DFT results

formula, space group, system, functional, remark, result, measured
GaRhSr(100), "P4/nmm, #129", 17.4-Å-thick slab, r²SCAN+SOC, doubtful: it includes the strain energy of another functional's geometry, surface energy 1.0 J/m², -
CdTe, Pnma, "(001) surface, 15.3 Å film", r2SCAN, -, ionization potential 5.5 eV, CdTe (F-43m): ionisation energy 5.78 eV
Ag2RuSc3, -, "(110) slab, thickness: approx. 9 Å, indexing: ordered cell, substitution: Cd for outermost Ag", PBEsol, -, work function 4.0 eV, -
ordered Si3.5Ge2.5C, "C2, #5", "Sn_{Si} center (site 4 of 4), 1 out of 21", GFN1-xTB (tight binding), -, theoretical widest gap near the Fermi level 0.537 eV; theoretical gap between filled and empty levels 0.537 eV, -
IrSn2, Fm-3m, -, r²SCAN+SOC, -, volume 21 Å³ per atom, volume 21.22 Å³/atom (diffraction)
Ge3C4, Cm, "Si substituting for Ge (site 4 of 6), 1 in 18", HSE12s, -, density of states within about 0.4 eV of the Fermi level 0.130 states/eV per atom, -
CdZnHg2Se3Te, Cm, -, PBEsol, -, bulk modulus 51 GPa, -
CaCuRuSrZn6, "Cm, #8", -, HSE06, doubtful: it includes the strain energy of another functional's geometry, energy of formation -0.1 eV per atom, -
CaTiO3, Imma, "neutral O vacancy (3-fold site), 40-atom cell, from the pure elements", PBEsol, -, defect formation energy 5.4 eV, -
AuAgPd2In2, Cm, -, r2SCAN, -, density of states within about 0.4 eV of the Fermi level 0.337 states/eV per atom, -
Fe2PtTa, "I-4m2, #119", -, EAM (force field), -, lowest optical phonon at the zone centre (negative if imaginary) 115.3 cm⁻¹, -
SrLa2Ag2Al7, C2/m, "neutral Ag vacancy, 36-atom cell, from the pure elements", r2SCAN, -, defect formation energy 1.0 eV, -
PtRu2Ta, "P4/mmm, #123", "neutral C_{i} center, pure-element reservoirs, 32-atom supercell", r2SCAN, -, defect formation energy 0.1 eV, -
SnZrBr6, R-3, "Se substituting for Br, 1 in 24", r²SCAN+D3(BJ), -, net spin moment of the cell 1 μB; largest spin moment on one atom 0.277 μB, -
Ti6Co2NiPd3, Cmmm, -, EAM (force field), -, shear modulus (Hill average) 33.04 GPa; Young's modulus (Hill average) 91.42 GPa; Poisson's ratio (Hill average) 0.384; longitudinal speed of sound in a polycrystal 4.986 km/s; transverse speed of sound in a polycrystal 2.167 km/s; elastic Debye temperature 292.9 K, -
ordered CdSe0.625Te0.375, "P3m1, #156", "neutral V_{Se} center (site 4 of 5), pure-element reservoirs, 48-atom supercell", HSE06, doubtful: it includes the strain energy of another functional's geometry, defect formation energy 3.4 eV, -
Hg2SiTe4, "I-42m, #121", -, PBEsol, -, energy of formation -0.1 eV per atom, -
CoMoTiV, "P4mm, #99", "Fe_{Co} center, 1 out of 8", EV93, -, density of states within about 0.4 eV of the Fermi level 0.906 states/eV per atom; spin polarisation near the Fermi level 11.29 %; net spin moment of the cell 4.441 μB; largest spin moment on one atom 1.219 μB, -
CdGaSbTe, R3m, "(11-20) surface, 6.6 Å film", r2SCAN, -, surface energy 0.4 J/m², -
Cd6S5Se, "C222, #21", "neutral V_{Cd} center (next to 4 S), supercell of 24 atoms", r²SCAN+D3(BJ)-ATM, "doubtful: the moment doesn't fit the electron count, so bands are partly filled on this k-mesh", net spin moment of the cell 1.551 μB; largest spin moment on one atom 0.253 μB, -
HfSi2, -, "(0001) film, about 11 Å thick, with Nb for the outermost Hf", HSEsol, -, density of states within about 0.2 eV of the Fermi level 0.452 states/eV per atom, -
RbSb2Se4, "P-1, #2", "S_{Se} center (site 3 of 4), 1 out of 24", r2SCAN, -, theoretical widest gap near the Fermi level 1.321 eV; theoretical gap between filled and empty levels 1.321 eV, -
TeO2, Fdd2, "(010) surface, 13.2 Å film", HSE06, -, electron affinity 2.2 eV, -
LaNi4Pd8, "I4/mmm, #139", "neutral N_{i} center, pure-element reservoirs, 26-atom supercell", PET-OMat-S (machine-learned potential), -, defect formation energy 0.9 eV, -
Al2Pd5, "C2/c, #15", "Pt_{Pd} center (12-fold site), 1 out of 20", LDA, -, density of states within about 0.4 eV of the Fermi level 0.371 states/eV per atom, -
K2Li2S4Ti, "P1, #1", -, PBEsol, doubtful, hole mass (harmonic mean over directions) 4.987 m_e, -
In3La9O2, "P-3m1, #164", "neutral V_{La} center (13-fold site), supercell of 28 atoms", r2SCAN, -, mean outward shift of the defect site's first shell of neighbours -0.004 Å; largest shift of a host atom 0.371 Å, -
TaWMo3, I4mm, -, AM05, -, density of states within about 0.4 eV of the Fermi level 0.444 states/eV per atom, -
Al2FeMn, "I-4m2, #119", -, PBEsol+DMFT, -, largest lasting moment of a d shell in the paramagnet 2.704 μB; largest instantaneous moment of a d shell 3.059 μB, -
CsHSe, -, "(100) slab, thickness: approx. 10 Å, indexing: ordered cell, substitution: Tl for outermost Cs", PBEsol+D3(BJ), -, electron affinity 2.4 eV, -
C2PTa4Zn, "P-6m2, #187", "Ga_{Zn} center, 1 out of 4", r2SCAN, -, substitution energy -0.6 eV, -
As5PY6, "C2/m, #12", "neutral V_{As} center (site 3 of 3), supercell of 36 atoms", LDA, -, density of states within about 0.4 eV of the Fermi level 0.227 states/eV per atom, -